When FeB-type thorium monosilicide is calculated with RPBE, the volume per atom is 24.7 Å³ per atom. When ThSi (Pnma) is measured, the volume is 24.08 Å³/atom (diffraction).
We ran DFT-PBE on LaCu2 (space group P6/mmm) and found that its volume per atom is 21.0 Å³ per atom. In the lab, LaCu2 (P6/mmm) shows a volume of 20.76 Å³/atom (diffraction).
We ran r2SCAN+D3 on SmPd₂Al₃ (space group #191) and found that its volume per atom is 17.5 Å³ per atom. When it is measured, the volume is 17.76 Å³/atom (diffraction).
When Ba2YInTe5 (space group Cmc21) is calculated with rVV10, the enthalpy of formation is -1.31 eV per atom.
When sphalerite-type cadmium(II) selenide is calculated with revPBE+D3, the bulk elastic modulus is 51 GPa. Experiment gives CdSe (P63mc) a bulk modulus of 55 GPa.
We ran revPBE on AuI (aurous iodide) (space group #138) (remark: it relaxed far from the starting structure) and found that its calculated Eg^dir is 2.84 eV.
When 1T-TiSe2 (space group P-3m1) is calculated with BEEF-vdW, the C33 is 9.9 GPa, the C44 is 4.0 GPa and the C66 is 37.0 GPa. Experiment gives it a C33 of 39 GPa (trigonal, single crystal, inelastic neutron scattering), a C44 of 14.3 GPa and a C66 of 39 GPa (trigonal, single crystal, inelastic neutron scattering).
We ran r2SCANh on Gd(NO₃)(OH)₂ (space group #4) (after r2SCAN+rVV10 structural relaxation) and found that its calculated Eg^dir is 5.17 eV.
We ran HSEsol on Ni₃Sn₄ (space group #12) and found that its volume per atom is 17.0 Å³ per atom. Experiment gives it a volume of 17.86 Å³/atom (diffraction).
When B2 HfRu is calculated with RPBE, the cell length a is 3.269 angstrom. Measurements on it find a = 3.225 Å (diffraction).
We ran r2SCAN0 on InBr (space group Cmcm) and found that its enthalpy of formation is -0.81 eV per atom. Experiment gives it a formation enthalpy of -41.9 kcal/mol (298 K).
When CrB-type yttrium monosilicide is calculated with DFT (LDA), the volume per atom is 20.6 Å³ per atom.
We ran r2SCANh on B20 cobalt monosilicide (space group #198) and found that its bulk elastic modulus is 260 GPa. Experiment gives CoSi (P213) a bulk modulus of 207 GPa.
When geikielite (MgTiO3) (space group R-3) is calculated with DFT-r2SCAN, the energy required to separate the solid into free neutral atoms is 6.22 eV per atom.
When Zn₃In₂S₆ (space group #156) (after r2SCAN+rVV10 structural relaxation) is calculated with HSE06 with spin-orbit coupling, the calculated Eg^dir is 0.75 eV. Experiment gives it a band gap of 2.8 eV (optical absorption).
We ran BLYP on zinc-blende AlAs (space group F-43m) (remark: of the electrons alone, at long wavelengths) and found that its refractive index n is 3.08 and its birefringence δ is 0.000. Experimentally, it has a refractive index of 3.1 (zincblende, 300 K).
When LiCaAlF₆ (lithium calcium aluminium fluoride) (space group #163) is calculated with revPBE, the C33 is 94.9 GPa, the C44 is 40.0 GPa and the C66 is 33.2 GPa.
We ran LAK on K₂PdSe₁₀ (space group #55) and found that its volume per atom is 31.6 Å³ per atom.
When Mo2N (space group I41/amd) is calculated with BLYP, the volume per atom is 12.6 Å³ per atom. When Mo2N (I41/amd) is measured, the volume is 11.76 Å³/atom (diffraction).
We ran an optimally tuned hybrid with spin-orbit coupling on AgAsSe₂ (space group #166) (r2SCAN-optimized structure) and found that its calculated VBM–CBM gap is 0.18 eV. In experiments on AgAsSe2 (rocksalt (B1), Fm-3m), the band gap is 0.9 eV.
We ran revPBE+D3 on Nb2CAs MAX phase (space group P63/mmc) and found that its C33 is 368 GPa, its C44 is 199 GPa and its C66 is 123 GPa.
When CaF2 (space group Fm-3m) is calculated with HSE06+D3, the TO phonon frequency at Γ is 264 cm⁻¹. Measurements on it find a zone-centre TO phonon of 266 cm⁻¹ (fluorite, F1u mode, infrared).
We ran rev-vdW-DF2 on hcp Hf (space group P63/mmc) and found that its longitudinal sound velocity is 3.71 km/s, its transverse acoustic velocity is 2.02 km/s and its Debye temperature TD is 239 K. As measured, it has a longitudinal speed of sound of 3840 m/s (polycrystal), a transverse speed of sound of 2 km/s (hcp) and a Debye temperature of 252 K (99.96% purity).
When barium hexaferrite (BaM) is calculated with r2SCAN+U (remark: the highest polar mode's), the TO phonon frequency at Γ is 687 cm⁻¹.
We ran DFT-PBEsol on CsErZnSe₃ (space group #63) and found that its enthalpy of formation is -1.42 eV per atom.
We ran r2SCAN+D4 on PbF₂ (plumbous fluoride) (space group #225) and found that its cell length a is 5.946 angstrom. When it is measured, a = 5.93 Å (CaF2 type (C1), phase stable above 200 C).
We ran PBE0 on C14 ScOs₂ and found that its enthalpy of formation is -0.38 eV per atom.
We ran r2SCANh on beryl (Be₃Al₂Si₆O₁₈) and found that its static relative permittivity is 5.2. In the lab, it shows a static permittivity of 6.75 (beryl).
When AuBe5-type ZrNi5 (space group F-43m) is calculated with DFT-PBEsol, the longitudinal sound velocity is 6.18 km/s, the transverse acoustic velocity is 3.31 km/s and the Debye temperature TD is 481 K. Experimentally, it has a Debye temperature of 485 K (AuBe5 type).
We ran DFT-PBE on Cs₂SnP₂Se₆ (space group #14) and found that its cell length a is 10.475 angstrom, its b-axis length is 13.430 angstrom, its unit-cell parameter c is 11.318 angstrom and its lattice angle β is 94.69 deg.
We ran vdW-DF2 on hcp Sc (space group P63/mmc) and found that its shear modulus of a randomly oriented polycrystal is 30.5 GPa, its effective isotropic Young modulus Y is 77.0 GPa, its isotropic Poisson's ratio is 0.261, its C11 is 97.1 GPa, its C12 is 37.0 GPa and its C13 is 29.3 GPa. Measurements on it find a shear modulus of 28.8 GPa (296 K, low reliability), a Young's modulus of 75.2 GPa (α, hcp, 300 K), a Poisson's ratio of 0.279 (polycrystal, 295 K), a C11 of 99.3 GPa (hcp, single crystal, 298 K), a C12 of 39.7 GPa (295 K, measured values compiled by Hearmon) and a C13 of 29.4 GPa (295 K, measured values compiled by Hearmon).
When Eu2W3O12 (space group C2/c) is calculated with r2SCAN+D4, the m_spin(Eu) is 5.95 μ_B.